Computed values

formula  space group  case  theory  remark  result  experiment
β-quartz GeO2  -  -  LDA  -  atomic volume 15.6 Å^3/atom  GeO2 (P42/mnm): volume = 9.20 Å³/atom (diffraction)
Si5C3(11-20) slab  P3m1, No. 156  4.8 Å film  MS-PBEl  doubtful: it includes the strain energy of another functional's geometry  surface energy σ 1.52 J m⁻²  -
La2PdNiCu  P21/m  (010) surface, 14.5 Å film  r²SCAN  -  surface energy σ 1.13 J m⁻²  -
Sn2GeSi(10-10) slab  P-3m1, No. 164  3.7 Å film, hydrogen-capped  HSE12s  doubtful: this k-mesh is coarse for a metal  electron affinity 3.71 eV  -